MgCd5S4Te2 (space group P3m1) by HSE06 hybrid DFT => computed smallest direct gap 0.796 eV, hole mass (harmonic mean over directions) 0.359 m_e
rhombohedral CuVF6 (space group R-3) by HSE06 hybrid DFT => computed smallest direct gap 1.014 eV
rhombohedral ordered SbInSe1.5Te1.5 (space group R3m) by HSE12 => computed smallest direct gap 0.673 eV
Mg4SnSe2Te3 (space group R3m) by BEEF-vdW (remark: doubtful: the gap is so narrow that the bands may be crossed or inverted) => computed smallest direct gap 1.183 eV
tetragonal LaVSe4 (space group I41/a) by DFT (PBEsol) => computed smallest direct gap 0.330 eV
delafossite CuGaO2 (space group R-3m), +1.5% uniaxial strain along [11-20] by PBE0 => computed smallest direct gap 4.498 eV; vs expt.: CuGaO2 (Pna21): optical gap = 1.47 eV (at an unstated temperature, by diffuse reflectance, on a powder)
trigonal Sn3As2Se6 (space group P-3) by r2SCAN-L => computed smallest direct gap 0.595 eV
rhombohedral KBa2O6I (space group R-3), +1.6% [11-20] uniaxial strain, lateral dimensions fixed by HSE12s => computed smallest direct gap 5.444 eV
orthorhombic Ga2STe2 (space group Imm2) by DSH => computed smallest direct gap 2.681 eV
B2ClBr5 (space group Pm) by HSE06+D3 => computed smallest direct gap 5.358 eV
rhombohedral SrSnF6 (space group R-3m) by DFT (PBEsol) => computed smallest direct gap 4.730 eV
WO3 (space group Pbcn), +3.6% uniaxial strain along [001], other dimensions held by PBEsol0 => computed smallest direct gap 3.525 eV; vs expt.: unstrained WO3 (P21/c): smallest direct gap = 3.5 eV (direct optical gap, photoelectrochemical)
trigonal Sr2CdH6 (space group P-3m1) by M06-SX => computed smallest direct gap 2.994 eV, hole mass (harmonic mean over directions) 0.422 m_e
orthorhombic Li2Ba2BiSb (space group Imma) by B1WC => computed smallest direct gap 0.919 eV
monoclinic ordered GaI0.5Br0.5 (space group C2/m), (001) biaxial strain, ε∥ = -2.4%, ε⊥ = 0 by HSE06+D3 => computed smallest direct gap 1.537 eV, energy relative to the unstrained cell 8.449 meV/atom, mean in-plane stress, positive in tension -1.466 GPa
tetragonal In2GaBAs4 (space group I-42m) by r2SCAN+SOC => computed smallest direct gap 0.183 eV
hexagonal Cs2NaBi (space group P63/mmc) by B3LYP => computed smallest direct gap 0.974 eV
orthorhombic Cu2ZnZrS4 (space group Pmn21) by r2SCAN meta-GGA => computed smallest direct gap 1.464 eV
YAl3N4 (space group R3m) by DFT (PBEsol) => computed smallest direct gap 2.808 eV
NaCdI3 (space group R-3), -2% biaxial strain in the (0001) plane by GLLB-SC => computed smallest direct gap 4.109 eV
hexagonal KCdCO3F (space group P-6m2), at p = 3 GPa by DFT (PBEsol) => computed smallest direct gap 2.075 eV; vs expt.: KCdCO3F (P-6m2) at ambient pressure: optical gap = 5.11 eV (powder, diffuse reflectance)
hexagonal LaFCl2 (space group P63/mmc), -1.6% biaxial strain parallel to (0001) by HSE06+D3 (remark: doubtful: two programs disagree under rev-vdW-DF2) => computed smallest direct gap 6.063 eV
trigonal BaHfAs2O8 (space group P-3m1) by HSE06 hybrid DFT => computed smallest direct gap 5.940 eV
Li4CdN2 (space group C2/m) by r2SCAN meta-GGA => computed smallest direct gap 1.723 eV
Pb3HfTi2O9 (space group Pm) by DFT-LDA => computed smallest direct gap 2.105 eV
monoclinic ordered Mg0.5Cd0.5Sn2O3 (space group Pm) by DSH => computed smallest direct gap 1.956 eV
orthorhombic TiBr2I2 (space group Cmmm), sheared by +3.6% between the [001] and [100] axes by CAM-B3LYP => computed smallest direct gap 4.011 eV
monoclinic GeH3BCl5NSi (space group P21/m), at p = 1 GPa by GW (G0W0 from r2SCAN) => computed smallest direct gap 7.835 eV
monoclinic Na2BiSbO4 (space group C2) by GW (G0W0 from HSE06) => computed smallest direct gap 2.590 eV
rhombohedral Be2Zn5S7 (space group R3m), +1% biaxial strain parallel to (0001) by r2SCAN meta-GGA => computed smallest direct gap 3.113 eV
monoclinic ordered Rb2Cd0.5Zn0.5Sn (space group C2/m) by TPSSh => computed smallest direct gap 0.919 eV
LuCuO3 (space group Pbcm), +0.75% shear strain between [010] and [001] by r2SCAN meta-GGA => computed smallest direct gap 1.234 eV